Simulation summary

- AgPd3Ni in No. 15: r2SCAN+rVV10 total magnetic moment per atom 0.3 μ_B/atom
- VF2Cl2 in No. 13, pressurized to 6 GPa: r2SCAN+D3(BJ) total magnetic moment per atom 0.2 μ_B/atom
- L10 PtFe, +2% uniaxial strain parallel to [100]: r2SCAN+SOC total magnetic moment per atom 1.8 μ_B/atom [experiment: unstrained PtFe (P4/mmm): net moment = 1.7 μB/atom]
- Mn2YbSb2 in No. 164: vdW-DF2 (remark: 4f moments left out) total magnetic moment per atom 0.0 μ_B/atom
- AgEuSeF in No. 129: BEEF-vdW total magnetic moment per atom 1.7 μ_B/atom
- Ni3CoS4 in No. 215: PBEsol total magnetic moment per atom 0.2 μ_B/atom
- PtNO2F6 in No. 65: TM total magnetic moment per atom 0.1 μ_B/atom
- Ga2CoSe4 in No. 121, (001) in-plane biaxial strain of -0.75%: r2SCAN total magnetic moment per atom 0.0 μ_B/atom
- Ca2FeO3 in Immm: r2SCAN (remark: not the ground state) total magnetic moment per atom 0.0 μ_B/atom
- Ni4CoZr in No. 216, pressurized to 2.5 GPa: LDA (VWN) total magnetic moment per atom 0.4 μ_B/atom
- FeLaF6 in No. 225, (110) plane strained biaxially by +1.6%, remaining dimensions unchanged: PBEsol total magnetic moment per atom 0.6 μ_B/atom
- Al2GaFe3 in No. 123, (001) in-plane biaxial strain of -1.2%: PBEsol total magnetic moment per atom 0.3 μ_B/atom
- CuTi3 in No. 225, lattice fixed to that of Ti3Ir: PBEsol total magnetic moment per atom 0.2 μ_B/atom
- VWO4 in No. 44: optB86b-vdW total magnetic moment per atom 0.3 μ_B/atom
- MoSrF6 in No. 12, (100) in-plane biaxial strain of +1.5%: LDA total magnetic moment per atom 0.2 μ_B/atom
- Rb2VMnF6 in Fm-3m: r2SCAN+SOC total magnetic moment per atom 0.2 μ_B/atom
- MnCuYGe2 in No. 119, -1.5% uniaxial strain parallel to [110]: HSE06 total magnetic moment per atom 0.8 μ_B/atom
- FeNb3 in No. 225, lattice fixed to that of Nb3Ru: mBEEF total magnetic moment per atom 0.3 μ_B/atom
- stannite-type InMn2CuSe4: r2SCAN+rVV10 total magnetic moment per atom 0.0 μ_B/atom
- MnCo4Fe in No. 191, -1.2% uniaxial strain parallel to [0001]: PBEsol+SOC (remark: doubtful) total magnetic moment per atom 0.1 μ_B/atom
- IrCoW in No. 44: r2SCAN+SOC total magnetic moment per atom 0.4 μ_B/atom
- VSnTe4 in No. 187: TASK total magnetic moment per atom 0.2 μ_B/atom
- PdNiSn in P42/mmc, on the lattice of CuNiSn: r2SCAN total magnetic moment per atom 0.0 μ_B/atom
- CoLu6O12 in No. 148: HSE06 total magnetic moment per atom 0.2 μ_B/atom